## Hf2V6SiGe3 in C2, on the lattice of Hf2Ta6SiGe3
DFT (PBEsol) results
D(E) averaged from about 0.4 eV below to about 0.4 eV above E_F: 1.040 states/eV per atom

## C18H8N4Se2 in C2/m, at 1 GPa
r²SCAN+rVV10 results
D(E) averaged from about 0.4 eV below to about 0.4 eV above E_F: 0.127 states/eV per atom

## ZrScTi2Ni8Ga4 in I4/mmm
DFT (PBEsol) results
D(E) averaged from about 0.4 eV below to about 0.4 eV above E_F: 0.692 states/eV per atom

## TaTi4S6Se4 in P3m1, on the lattice of TaSn4S6Se4
vdW-DF-cx results
D(E) averaged from about 0.4 eV below to about 0.4 eV above E_F: 0.559 states/eV per atom

## Ir7Ge2Si2 in P3m1
vdW-DF-cx results
D(E) averaged from about 0.4 eV below to about 0.4 eV above E_F: 0.565 states/eV per atom

## TaTiRu10 in Pmmm
DFT (PBEsol) results
D(E) averaged from about 0.4 eV below to about 0.4 eV above E_F: 1.021 states/eV per atom

## TaW2SiMo2 in I4/mmm
r²SCAN+D3(BJ)-ATM results
D(E) averaged from about 0.4 eV below to about 0.4 eV above E_F: 0.653 states/eV per atom

## Pd2Cu13 in P-1, +3% biaxial strain in the (001) plane
GAM results
D(E) averaged from about 0.4 eV below to about 0.4 eV above E_F: 0.301 states/eV per atom

## MnGe in P6/mmm, spins ferromagnetic
WC results
D(E) averaged from about 0.4 eV below to about 0.4 eV above E_F: 0.696 states/eV per atom
spin polarisation in the vicinity of the Fermi level: 12.79 %
largest atomic spin magnetic moment: 2.027 μ_B
measured: MnGe (B20, P213): ordered moment 1.81 μB (for Mn, neutron powder diffraction)

## La4Bi3Te in P2/c
hybrid DFT (HSE06) results
D(E) averaged from about 0.4 eV below to about 0.4 eV above E_F: 0.274 states/eV per atom

## Zr4S2Se5Te in P3m1
MS-B86bl results
D(E) averaged from about 0.4 eV below to about 0.4 eV above E_F: 0.210 states/eV per atom

## SrScS2 in P4/mmm
DFT (r2SCAN) results
D(E) averaged from about 0.4 eV below to about 0.4 eV above E_F: 0.479 states/eV per atom
energy per atom referenced to the R-3m atomic arrangement: 157.1 meV/atom

## Ta4MoTe10 in R3m
rev-vdW-DF2 results
D(E) averaged from about 0.4 eV below to about 0.4 eV above E_F: 0.582 states/eV per atom

## Au3Ni4 in C2/m, spins ferromagnetic
AM05 results
D(E) averaged from about 0.4 eV below to about 0.4 eV above E_F: 1.516 states/eV per atom
spin polarisation in the vicinity of the Fermi level: -47.09 %
largest atomic spin magnetic moment: 0.474 μ_B

## PuCd3 in Pm-3m
DFT (PBEsol) results
remark: not the ground state
D(E) averaged from about 0.4 eV below to about 0.4 eV above E_F: 2.686 states/eV per atom
largest atomic spin magnetic moment: 5.322 μ_B

## TaNbWMo in F-43m
rev-vdW-DF2 results
D(E) averaged from about 0.4 eV below to about 0.4 eV above E_F: 0.731 states/eV per atom